First-principles data

Sc2Co2Al in Immm
functional: DFT (r2SCAN)
lowest q = 0 optical phonon frequency ν_opt (minus sign if imaginary): 138.8 cm-1

Cs3K3BrCl2I3 in Cm, #8
functional: r2SCAN+D4
remark: doubtful: it includes the strain energy of another functional's geometry
formation enthalpy: -2.04 eV per atom

RbBaSrO6I in R3, #146
functional: DFT (r2SCAN)
cell parameter a: 6.051 Å
unit-cell edge length c: 17.38 Å
ρ: 4.819 g/cm^3
average nearest-neighbor distance ⟨dNN⟩: 2.124 Å

Sr3Zn3BiAs2H3 in R3, #146, under an applied pressure of 7.5 GPa
functional: rev-vdW-DF2
theoretical minimum direct energy gap: 1.145 eV

BaIrSiO6 in P312, #149
functional: DFT (r2SCAN)
mean atomic volume: 13.8 Å3/atom

MoWCo6 in Cmmm
functional: PET-OMat-S (machine-learned potential)
formation enthalpy: 0.00 eV per atom

H2P2ZrO6 in P-3m1
functional: MACE-MPA-0+D3(BJ) (machine-learned potential)
mean atomic volume: 12.6 Å3/atom
experimental value: volume 12.89 Å³/atom (diffraction)

NaIrF6 in R-3, #148, uniaxially strained by -1.5% along [1-100]
functional: DFT (r2SCAN)
remark: doubtful: the cells may be in different spin or electronic states, so their differences needn't come from the stated change
shortest bond length from F to its first coordination sphere: 1.880 Å
longest F bond length in the first coordination shell: 1.905 Å